Computed values

Ru₄GeSi (P4/mmm), constrained to the Pt₄GeSi lattice; HISS; mean density of states in a window of roughly ±0.2 eV centred on EF 0.934 states/eV per atom
Au2AgPdIn2 (C2); MACE-MPA-0 (machine-learned potential) (remark: doubtful: the cells may differ in a second way, such as a distortion that only some of them made, so their differences needn't come from the stated change); B0 98 GPa
VFeCoGa (F4̄3m); N12; wavenumber of the lowest-lying optical phonon at the Brillouin zone centre (negative if imaginary) 216.4 1/cm
Au2Cu3In (P-62m); HSE06 (remark: doubtful: it includes the strain energy of another functional's geometry); heat of formation -0.05 eV atom⁻¹
LiSrIrH₆ (F4̄3m); HSE12; computed direct gap Eg,dir 5.205 eV
Sc₂PtAg (P4/mmm); r2SCAN; ρλ along the c-axis 8.835 10⁻¹⁶ Ω m²
Ni5Ag (P4/mmm); LDA (VWN); net spin moment 0.46 μB per atom
TaAlPt₃ (Cmcm); SevenNet-0 (machine-learned potential); volume 16.0 Å^3/atom
ZnSiN₂ (R3m), at a pressure of 10 GPa; r2SCAN+D3(BJ); relative volume variation -4.474 %
SnPtS₂Te₂ (P2/m); r2SCAN+D3(BJ); heat of formation -0.43 eV atom⁻¹
B2 CoGa (Pm3̄m), +2% [001] uniaxial strain; SG4 (remark: doubtful: the average over energy may be far from the value at the Fermi level itself, and can even change the other way); mean density of states in a window of roughly ±0.2 eV centred on EF 0.613 states/eV per atom; mean Fermi velocity ⟨vF⟩ 2.851 10⁵ m/s
MgHg₆Te₇ (R3m), +0.8% [0001] uniaxial strain; r2SCAN; volume 35.4 Å^3/atom
Rh₃Pd₃Zn₃In₂Ga (Cmm2); PBEsol; mean density of states in a window of roughly ±0.4 eV centred on EF 0.352 states/eV per atom; largest normal-mode wavenumber at the simulation cell's Brillouin-zone center 228.7 1/cm
YCuSeTe (R3̄m); PBEsol; orientationally averaged effective hole mass (harmonic average) 0.269 m₀
CuAu-ordered CuGaSe₂; r2SCAN; volume 21.8 Å^3/atom; vs measured: CuGaSe2 (I-42d): volume 21.76 Å³/atom (293 K, diffraction)
NOClF₄ (I4cm), at a pressure of 1.5 GPa; DSH; computed direct gap Eg,dir 6.553 eV
As4Se3 (R-3m), -0.75% uniaxial strain along [1-100]; rev-vdW-DF2; wavenumber of the lowest-lying optical phonon at the Brillouin zone centre (negative if imaginary) 36.57 1/cm
TiV₂Ga₃ (Cmmm), -1.2% [010] uniaxial strain; r2SCAN; longest Ga bond length in the first coordination shell 2.782 angstrom; strain averaged over the two transverse directions 0.457 %
BaTlSe₆I (P6̄m2); HISS+SOC; computed band gap Eg 0.00 eV
Mg2Y2Cu2As3P (Cm); HISS; volume 20.2 Å^3/atom
ZrTiAg (P4/mmm); r2SCAN; heat of formation -0.05 eV atom⁻¹
MnBeZn₂O₄ (I4̄2m), -0.8% [110] uniaxial strain; CAM-B3LYP; computed band gap Eg 5.49 eV
Sc₂Se₃ (Immm); LDA; computed direct gap Eg,dir 1.084 eV; vs measured: Sc2Se3 (Fddd): band gap 2.13 eV
Mn₃Pt (Pm3̄m), biaxially strained by +1% in the (110) plane; r2SCAN; net spin moment 2.83 μB per atom
InGa5As6 (P3m1); PBEsol; computed band gap Eg 0.00 eV
Ba2OsBiO6 (R-3), at 3 GPa; r2SCAN+SOC (remark: not the ground state); maximum local spin moment 2.040 μ_B; largest single-atom μ_orb (magnitude) 0.079 μ_B
BaSiP₂O₈ (C2/m), -1% [010] uniaxial strain; r2SCAN; wavenumber of the lowest-lying optical phonon at the Brillouin zone centre (negative if imaginary) 88.45 1/cm; one-third of the trace of the high-frequency dielectric tensor 2.720; zero-frequency electronic refractive index (directional average) 1.649
Zn4InGaO7 (P63/mmc), +1% uniaxial strain along [1-100]; PET-OMat-S (machine-learned potential); E_strain 0.527 meV/atom; σ_uniaxial (tensile > 0) 1.381 GPa
Ni2AuCd (P4/mmm), +1% uniaxial strain along [100], other dimensions held; BEEF-vdW; mean density of states in a window of roughly ±0.2 eV centred on EF 0.955 states/eV per atom; mean Fermi velocity ⟨vF⟩ 2.820 10⁵ m/s; E_strain 0.628 meV/atom; σ_uniaxial (tensile > 0) 1.736 GPa
Al₆PAs₅ (P4̄m2); PBEsol; static dielectric constant 11.4
SrAl₂S₄ (I422); MACE-MPA-0+D3(BJ) (machine-learned potential); wavenumber of the lowest-lying optical phonon at the Brillouin zone centre (negative if imaginary) 55.42 1/cm
BaSrMg (F4̄3m); rSCAN; heat of formation 0.13 eV atom⁻¹